DFT results

GGA-PBEsol run on SnGeSe2, two-dimensional structure, uniaxially strained in-plane by +3.2%, normal to a shortest lattice vector (remark: without LO-TO splitting) finished: highest Γ-point phonon frequency = 224 cm^-1
GGA-PBE run on tetragonal NbAl2 (#139), external pressure of 9 GPa (remark: without LO-TO splitting) finished: highest Γ-point phonon frequency = 358 cm^-1
PET-OMat-S (machine-learned potential) run on cubic MgNiSc4O8 (#216) (remark: without LO-TO splitting) finished: highest Γ-point phonon frequency = 605 cm^-1
SevenNet-0 (machine-learned potential) run on rhombohedral strontium nitride fluoride (Sr2NF) (#166) (remark: without LO-TO splitting) finished: highest Γ-point phonon frequency = 381 cm^-1
CHGNet 0.3.0 (machine-learned potential) run on trigonal Rb2PtC2 (#164), lattice parameters set to Cs2PtC2 values (remark: without LO-TO splitting) finished: highest Γ-point phonon frequency = 1742 cm^-1 [experiment: unstrained Rb2PtC2 (P-3m1): highest zone-centre phonon 1833 cm⁻¹ (powder, Raman)]
PET-OMat-S (machine-learned potential) run on BaTiInSi2 (Cmmm) (remark: without LO-TO splitting) finished: highest Γ-point phonon frequency = 427 cm^-1
MACE-MPA-0 (machine-learned potential) run on PtCuAl (Fmmm) (remark: without LO-TO splitting) finished: highest Γ-point phonon frequency = 347 cm^-1
PBE+D3(BJ) run on beta-copper(I) chloride, uniaxial [1-100] strain of -1% (remark: without LO-TO splitting) finished: highest Γ-point phonon frequency = 271 cm^-1 [experiment: unstrained CuCl (F-43m): highest zone-centre phonon 173 cm⁻¹ (single crystal, 80 K, Raman)]
GGA-PBEsol run on L12 Ni3Fe (#221), external pressure of 7.5 GPa (remark: without LO-TO splitting) finished: highest Γ-point phonon frequency = 307 cm^-1
SevenNet-l3i5 (machine-learned potential) run on tetragonal CoAl3 (#136) (remark: without LO-TO splitting) finished: highest Γ-point phonon frequency = 427 cm^-1
GGA-PBE run on galena (lead(II) sulfide) (remark: without LO-TO splitting) finished: highest Γ-point phonon frequency = 54 cm^-1 [experiment: highest zone-centre phonon 65.04 cm⁻¹ (300 K, zone-centre TO phonon)]
SCAN run on gamma titanium aluminide, external pressure of 9 GPa (remark: doubtful: differences from other cells or methods may come from unequal k-meshes, smearings or other settings; without LO-TO splitting) finished: highest Γ-point phonon frequency = 328 cm^-1
rev-vdW-DF2 run on HgBr2 (P42/nmc), -1% biaxial strain in the (001) plane (remark: without LO-TO splitting) finished: highest Γ-point phonon frequency = 164 cm^-1
PET-OMat-S (machine-learned potential) run on trigonal Fe5CoSe6 (#164) (remark: without LO-TO splitting) finished: highest Γ-point phonon frequency = 180 cm^-1
PBE+D3(BJ) run on MoSSe (P-6m2), -2.4% uniaxial strain along [1-100], other dimensions held (remark: without LO-TO splitting) finished: highest Γ-point phonon frequency = 462 cm^-1 [experiment: MoSSe (Janus 2H-type monolayer, P3m1): highest zone-centre phonon 441 cm⁻¹ (monolayer, 298 K, Raman)]
GGA-PBEsol run on D019 yttrium trialuminide (#194), under biaxial strain of -3.6% in the (0001) plane (remark: without LO-TO splitting) finished: highest Γ-point phonon frequency = 312 cm^-1
GGA-PBEsol run on hcp hafnium (#194) (remark: without LO-TO splitting) finished: highest Γ-point phonon frequency = 106 cm^-1
PBE+D3(BJ) run on CdCl2-type nickel(II) chloride, under biaxial strain of -1% in the (0001) plane (remark: without LO-TO splitting) finished: highest Γ-point phonon frequency = 264 cm^-1
GGA-PBE run on tetragonal SnSeN2S (#119) (remark: without LO-TO splitting) finished: highest Γ-point phonon frequency = 560 cm^-1
SevenNet-l3i5 (machine-learned potential) run on tungsten diselenide (WSe2), two-dimensional structure, under an in-plane biaxial strain of +2% (remark: without LO-TO splitting) finished: highest Γ-point phonon frequency = 287 cm^-1
MACE-MPA-0 (machine-learned potential) run on tin diselenide (SnSe2), two-dimensional structure (remark: without LO-TO splitting) finished: highest Γ-point phonon frequency = 220 cm^-1
PET-OMat-S (machine-learned potential) run on tetragonal RuNiCuAl3 (#99) (remark: without LO-TO splitting) finished: highest Γ-point phonon frequency = 383 cm^-1
PET-OMAD-S (machine-learned potential) run on orthorhombic ZrSi3CGe3 (#25) (remark: without LO-TO splitting) finished: highest Γ-point phonon frequency = 697 cm^-1
Stillinger-Weber (force field) run on tetragonal ZnHgS2 (#115), uniaxial [100] strain of -0.75% (remark: without LO-TO splitting) finished: highest Γ-point phonon frequency = 443 cm^-1
MACE-MPA-0 (machine-learned potential) run on GaAlN2 (P3m1), -1% uniaxial strain along [1-100] (remark: without LO-TO splitting) finished: highest Γ-point phonon frequency = 701 cm^-1
GGA-PBE run on rock-salt BaS (Fm-3m), +2% uniaxial strain along [001], other dimensions held (remark: without LO-TO splitting) finished: highest Γ-point phonon frequency = 139 cm^-1 [experiment: unstrained BaS (Fm-3m): highest zone-centre phonon 150 cm⁻¹ (infrared reflection TO mode)]
GGA-PBE run on WSSe, sheet, +2% biaxial strain in its plane (remark: without LO-TO splitting) finished: highest Γ-point phonon frequency = 400 cm^-1
GGA-PBE run on HfGeO4 (I41md), on the lattice of HfSnO4 (remark: without LO-TO splitting) finished: highest Γ-point phonon frequency = 681 cm^-1
MACE-MPA-0 (machine-learned potential) run on trigonal Cu2GaAlO4 (#164), +3% biaxial (0001) strain at constant perpendicular cell length (remark: without LO-TO splitting) finished: highest Γ-point phonon frequency = 687 cm^-1
GGA-PBEsol run on Cs2RbI3 (I4/mmm) (remark: without LO-TO splitting) finished: highest Γ-point phonon frequency = 70 cm^-1
PET-OMat-S (machine-learned potential) run on monoclinic Sb4GaVO10 (#8) (remark: without LO-TO splitting) finished: highest Γ-point phonon frequency = 884 cm^-1
MACE-MPA-0+D3(BJ) (machine-learned potential) run on rhombohedral ZnScAlO4 (#160) (remark: without LO-TO splitting) finished: highest Γ-point phonon frequency = 751 cm^-1